Computed values

TiZrN2 (R-3m), neutral vacant titanium site, vs. pure elements, 28 atoms/cell; DFT (PBEsol) (remark: doubtful); defect formation enthalpy ΔHf 3.50 eV
Si2CGe (P-4m2), (100) facet, film thickness 12.2 Å; optB88-vdW (remark: doubtful); work function 4.48 eV
FeLiSrO3 (P2/m); SCAN; DOS near EF (about ±0.4 eV) 0.033 states/eV per atom; spin polarisation near the Fermi level -82.26 %; maximum local spin moment 2.647 Bohr magnetons
rock-salt ZrN (Fm-3m); DFT (PBE); mean atomic volume 12.1 Å³ per atom; vs expt.: volume = 11.99 Å³/atom (diffraction)
Y2O3 (R-3c), (0001) facet, film thickness 5.1 Å; DFT-LDA; EA 0.94 eV; vs expt.: Y2O3 (Ia-3): electron affinity = 1.84 eV
CoAg2Cu (P4mm), (110) surface, 5.8 Å film; DFT (PBE); work function 4.33 eV
NbMo2CN2 (P-6m2), neutral Nb vacancy, 24-atom cell; DFT (PBEsol); mean radial displacement of the defect's first coordination shell (positive outward) 0.061 Å; maximum host-atom displacement 0.064 Å
Cu2Ni2N (P4/mmm); r2SCAN meta-GGA (remark: doubtful); DOS near EF (about ±0.4 eV) 0.474 states/eV per atom; spin polarisation near the Fermi level -48.05 %